| Compound | Symmetry | Method | Bulk modulus [GPa] | experiment |
|---|---|---|---|---|
| L12 titanium trialuminide | - | GGA-PBEsol | 112 | TiAl3 (tI8, I4/mmm): bulk modulus 105.6 GPa (polycrystal, average of single-crystal constants) |
| gold(I) iodide (AuI) | P4$_2$/ncm | rev-vdW-DF2 | 16 | bulk modulus 18.1 GPa (295 K, synchrotron powder XRD in a diamond-anvil cell to 3.3 GPa) |